Compound & Space group & System & Functional & Remark & Result & experiment \\
\hline
cubic diamond (C) & - & -1.5% uniaxial strain along [110] & DFT (r2SCAN) & - & lowest optical phonon at the zone centre (negative if imaginary) 1322 cm⁻¹; mean lattice thermal conductivity at 300 K 2477 W/(m K); mean lattice thermal conductivity at 300 K with a single isotope of each element 3530 W/(m K) & unstrained C (diamond, Fd-3m): thermal conductivity = 2000 W/(m K) (293 K) \\
tetragonal LiRuBr4 & No. 82 & - & hybrid DFT (HSE06) & - & volume 34.4 Å³ per atom & - \\
CoNi5 & P4/mmm & -1.6% uniaxial strain along [110] & mBEEF & - & density of states within about 0.2 eV of the Fermi level 0.997 states/eV per atom; spin polarisation near the Fermi level -74.32 %; largest spin moment on one atom 1.952 μB & - \\
cubic Cs2SrMnBr6 & No. 225 & - & MACE-MPA-0 (machine-learned potential) & - & energy of formation -1.79 eV per atom & - \\
NaRbTe & F-43m & - & DFT (PBEsol) & doubtful & lowest optical phonon at the zone centre (negative if imaginary) 100.8 cm⁻¹ & - \\
triclinic NaAgHgGeSSe3 & No. 1 & -1% biaxial strain in the (010) plane & hybrid DFT (HSE06) & - & calculated band gap 1.22 eV & - \\
tetragonal K2UO4 & No. 139 & - & HISS+SOC & - & volume 17.5 Å³ per atom & volume = 17.62 Å³/atom (diffraction) \\
hexagonal CsZnP & No. 187 & - & DFT (PBEsol) & - & energy of formation -0.41 eV per atom & - \\
tetragonal Ba2CuN2 & No. 139 & - & DFT (PBEsol) & - & calculated band gap 0.00 eV & - \\
RbZn2BO3Cl2 & R32 & - & DFT (PBEsol) & - & elastic constant C13 19.00 GPa; elastic constant C33 26.81 GPa; elastic constant C44 7.36 GPa; Poisson's ratio (Hill average) 0.312; longitudinal speed of sound in a polycrystal 4.177 km/s; transverse speed of sound in a polycrystal 2.182 km/s & - \\
orthorhombic CoPdCu & No. 44 & - & DFT (r2SCAN) & - & volume 12.8 Å³ per atom & - \\
orthorhombic Zr2AgAl & No. 25 & - & DFT-LDA & - & density of states within about 0.2 eV of the Fermi level 0.730 states/eV per atom; mean Fermi velocity 3.096 10⁵ m/s & - \\
tetragonal Bi2O2Se & No. 139 & -1% uniaxial strain along [100] & PET-OMat-S (machine-learned potential) & - & energy relative to the unstrained cell 0.757 meV/atom; uniaxial stress, positive in tension -1.174 GPa & - \\
tetragonal Sc4HfCd & No. 123 & - & hybrid DFT (HSE06) & - & calculated band gap 0.00 eV & - \\
monoclinic ordered In1.5Al0.5NAs & No. 5 & - & hybrid DFT (HSE06) & - & calculated band gap 0.57 eV & - \\
monoclinic TiNbSe4 & No. 10 & - & optB88-vdW & - & density of states within about 0.4 eV of the Fermi level 0.551 states/eV per atom & - \\
orthorhombic Mg2PdO4 & No. 65 & - & DFT (PBEsol) & - & bulk modulus 119 GPa & - \\
orthorhombic Cu2MgSiSe2Te2 & No. 42 & - & PBEsol+U & - & hole mass (harmonic mean over directions) 0.296 m_e & - \\
InGaSb2 & Cm & - & DFT (PBEsol) & - & lowest optical phonon at the zone centre (negative if imaginary) 27.87 cm⁻¹ & - \\
Ba4MgSe5 & R-3m & - & hybrid DFT (HSE06) & - & calculated smallest direct gap 2.974 eV & - \\
tetragonal B2NAs & No. 122 & on the lattice of B2NP & DSH & - & calculated band gap 3.23 eV & - \\
Fe4Ir & I4/m & +1% uniaxial strain along [110] & DFT (PBEsol) & - & lowest optical phonon at the zone centre (negative if imaginary) 165.6 cm⁻¹ & - \\
trigonal Hf2SnS2Se4 & No. 156 & - & optB86b-vdW & - & calculated band gap 0.29 eV & - \\
monoclinic Sc6N3S2O & No. 12 & - & HSE12s+SOC & - & calculated band gap 0.00 eV & - \\